First-principles data

sodium ferrate (Cmcm), neutral vacancy on the O sublattice (4-fold site), 28-atom host supercell by HSEsol → computed width of the largest electronic gap close to EF 2.018 eV, computed energy gap between occupied and unoccupied states 2.018 eV, cell spin magnetic moment 8 Bohr magnetons, maximum site-projected spin moment 1.617 Bohr magnetons
Zn2SSe (P3m1), under +3% of biaxial strain in the (0001) plane by PBEsol → computed width of the largest electronic gap close to EF 1.403 eV, computed energy gap between occupied and unoccupied states 1.403 eV
H2PbFe2As2O10 (C2/m) by HSE06 (remark: not the ground state) → computed width of the largest electronic gap close to EF 3.026 eV, computed energy gap between occupied and unoccupied states 3.026 eV, maximum site-projected spin moment 4.070 Bohr magnetons
HfSnO4 (Cmmm), neutral Sn-on-Hf antisite, biaxially strained by -0.75% in the (001) plane (tetragonal {001}), cell of 24 atoms by PBE → computed width of the largest electronic gap close to EF 2.149 eV, computed energy gap between occupied and unoccupied states 2.149 eV
monoclinic lithium metaborate, N incorporated on the O sublattice (4-fold site), 1 out of 16 by r2SCAN → computed width of the largest electronic gap close to EF 2.943 eV, computed energy gap between occupied and unoccupied states 2.335 eV [experimental value: undoped LiBO2 (P21/c): optical gap = 7.56 eV (vacuum-UV transmission cutoff)]
cubic cesium calcium chloride, Cd incorporated on the Ca sublattice, 1 out of 7 by PBE+D3(BJ) → computed width of the largest electronic gap close to EF 4.490 eV, computed energy gap between occupied and unoccupied states 4.490 eV
cubic antiperovskite Ca3NSb, As incorporated on the Sb sublattice, 1 out of 7 by PBEsol → computed width of the largest electronic gap close to EF 0.357 eV, computed energy gap between occupied and unoccupied states 0.357 eV
WMoS2Te2 (P3m1) by optB88-vdW → computed width of the largest electronic gap close to EF 0.533 eV, computed energy gap between occupied and unoccupied states 0.533 eV
Ge2SiN4 (Cc) by LDA → computed width of the largest electronic gap close to EF 2.416 eV, computed energy gap between occupied and unoccupied states 2.416 eV
α-lead orthovanadate by HSE06 → computed width of the largest electronic gap close to EF 3.961 eV, computed energy gap between occupied and unoccupied states 3.961 eV
Ge3Si3N8 (Cc), vanadium incorporated on the Ge sublattice (site 2 of 3), 1 out of 6 by HSE06 (remark: doubtful) → computed width of the largest electronic gap close to EF 2.354 eV, cell spin magnetic moment 1 Bohr magnetons
Ga3Al2As4Sb (Imm2) by HSE06@PBE → computed width of the largest electronic gap close to EF 0.996 eV, computed energy gap between occupied and unoccupied states 0.996 eV
MoSe2, neutral Mo-on-Se antisite in a sheet, under -1% of biaxial strain in its plane, 36-atom cell by HSE06@PBE (remark: doubtful) → computed width of the largest electronic gap close to EF 1.295 eV
Sn3GeSi2N8 (Pm) by PBEsol → computed width of the largest electronic gap close to EF 1.198 eV, computed energy gap between occupied and unoccupied states 1.198 eV
WMo3Te8 (P-6m2) by rev-vdW-DF2 → computed width of the largest electronic gap close to EF 0.708 eV, computed energy gap between occupied and unoccupied states 0.708 eV
wurtzite aluminum arsenide (P6_3mc), neutral vacancy on the As sublattice, 48-atom host supercell by PBE0 (remark: doubtful) → computed width of the largest electronic gap close to EF 1.325 eV [experimental value: undoped AlAs (F-43m): band gap = 2.16 eV (298 K)]